When a dilute solid solution of aluminum in orthorhombic HfGe [#62] is calculated with DFT-r2SCAN, the enthalpy of solution of Al is 0.09 eV, the Al dissolution enthalpy under solute-saturated conditions is 0.44 eV, the V(cell with one Al solute) − V(pristine cell) is 0.8 Å3 and the binding energy between a vacancy and a solute Al atom is -0.13 eV.

We ran the study of a defect (r2SCAN, along one configuration coordinate) on a P_S center in orthorhombic KCuBeTiSe3S [#40] and found that its RT width of the acceptor PL band is 0.30 eV and its Huang-Rhys factor of the defect is 8.0.

When tetragonal Ba2CuTa3O10 [#123] is calculated with DFT-HSE06, the calculated E_gap is 1.47 eV.

When orthorhombic Ru5ZnAl7 [#65] is calculated with DFT-r2SCAN, the B0 is 186 GPa.

We ran DFT-HSE06 on tetragonal Th2N2Te [#139] and found that its HSE06 hole complexity factor is 1.2, its hole mass mh along the lowest-mass direction with the HSE06 hybrid functional is 0.27 m_0, its HSE06 hole effective mass along the heaviest direction is 1.18 m_0, its smallest HSE06-calculated vertical energy distance from the hole band to the next band near the VB edge is 0.42 eV, its assured hole Fermi surface complexity factor (HSE06) is 1.2 and its assured hole DOS mass mdh calculated with the HSE06 hybrid functional is 0.41 m_0.

We ran DFT-HSE06 on monoclinic Cs2SnGeS4 [#14] and found that its calculated minimum vertical gap between the valence and conduction bands is 3.52 eV.

We ran DFT-HSE06 on monoclinic Ba5O(O2)4 [#12] and found that its volume is 17.5 Å^3/atom.

We ran DFT-r2SCAN on hexagonal Ni7In4 [#194] and found that its formation energy is -0.09 eV per atom.

When trigonal MgZn5O6 [#157] is calculated with DFT-HSE06, the calculated E_gap is 2.94 eV.

We ran DFT-r2SCAN on TaIr4Ge [Cm] and found that its ρ_calc is 18.95 g/cm^3, its cohesive energy per atom is 7.20 eV per atom and its total density of states (TDOS) at EF is 0.322 per eV per atom.

When SrCaSiO4 [Pnma] (site: Sr) is calculated with PBEsol ΔSCF, scaled to measurement, the est. first 4f-to-5d transition energy of Ce(III) in absorption is 3.43 eV.

When NiV2O4 [Imma] is calculated with DFT-r2SCAN, the maximum magnetic moment on an individual atom is 1.50 Bohr magnetons, the μ0M is 0.32 T, the absolute DOS spin polarization at EF is 100 % and the E(lowest non-FM order) − E(FM) is -115 meV per magnetic atom.

When tetragonal ThPt5Si [#123] is calculated with DFT-r2SCAN, the shear modulus is 48 GPa and the Young modulus is 133 GPa.

We ran r2SCAN+rVV10 on CsHf12In3Bi3 [C2/m] and found that its volume is 24.6 Å^3/atom.

When Cu3TiTe4 [P-42m] is calculated with r2SCAN+rVV10, the net spin moment is 0.00 Bohr magnetons per atom.

We ran DFT-HSE06 on orthorhombic CsGdI4 [#57] and found that its calculated minimum vertical gap between the valence and conduction bands is 3.34 eV.

When a neutral B vacancy in BaBAsO5 [P3221] (B-rich) is calculated with DFT-r2SCAN, the E_form is 8.81 eV.

When a V_O (q = 0) center in orthorhombic beryllium aluminum oxide [#62] (oxygen-rich environment) is calculated with DFT-r2SCAN, the E_form is 7.49 eV.

When NdYN2 [Pna21] is calculated with DFT-r2SCAN, the volume is 18.6 Å^3/atom.

When cubic Co3ZnN [#221] is calculated with DFT-r2SCAN, the maximum magnetic moment on an individual atom is 1.18 Bohr magnetons, the μ0M is 0.81 T, the absolute DOS spin polarization at EF is 35 % and the E(lowest non-FM order) − E(FM) is 41.7 meV per magnetic atom.

We ran r2SCAN+U ΔSCF, scaled to measurement on orthorhombic Cs8Na4La4H8OF14 [#25] and found that its est. first 4f-to-5d transition energy of Ce(III) in absorption is 1.91 eV.

When SrRh3O6 [Pnma] is calculated with DFT-r2SCAN (remark: the magnetic order is undecided), the net spin moment is 0.01 Bohr magnetons per atom.

When BiScO3 [C2/c] is calculated with HSE06 with spin-orbit coupling, the calculated E_gap is 3.61 eV.

When rhombohedral Zr15WO9N16 [#146] is calculated with DFT-r2SCAN, the ρ_calc is 5.99 g/cm^3 and the cohesive energy per atom is 7.10 eV per atom.